With PBEsol, we obtain for the pyrite PdSe2 (001) surface (9.5 Å film) an avg. NN distance rNN of 2.451 Å, a height difference between the highest and lowest nuclei in the film of 7.707 Å and a minimum distance between any two atoms of 2.387 Å.

Calculations on the point defect Te_{As} in tetragonal CdMgSi2As4 (No. 82) (1 in 20) with optB88-vdW (remark: doubtful: it includes the strain energy of another functional's geometry) yield an energy of substitution of 0.83 eV.

With PBEsol, we obtain for fcc Ru a volume of 13.4 Å^3/atom. In the lab, Ru (P63/mmc) shows a volume of 13.55 Å³/atom (diffraction).

Calculations on the hexagonal TlSe (10-10) surface (No. 194) (17.9 Å film) with PBE+D3(BJ) yield a work function of 4.86 eV.

Calculations on the rhombohedral ordered AlP0.5As0.5 (11-20) surface (No. 160) (3.9 Å film) with r2SCAN yield an ionisation energy of 6.14 eV.

Calculations on a 2D sheet of orthorhombic ordered GeS0.25Se0.75 (No. 26) (2 layers) with HSE06@PBE yield a computed Eg (direct) of 1.592 eV.

With PBEsol, we obtain for a (11-20) slab of AgAu (about 9 Å thick ({110} on the underlying cubic axes), with Hg for the outermost Ag) an avg. NN distance rNN of 2.811 Å, a distance between the outermost atomic planes of 7.488 Å and a nearest-neighbour distance from a substitution site to the rest of the slab of 2.881 Å.

Calculations on TiNbSi2 (Immm) with PET-OMat-S (machine-learned potential) (remark: without LO-TO splitting) yield a highest Γ-point phonon frequency of 387 cm⁻¹.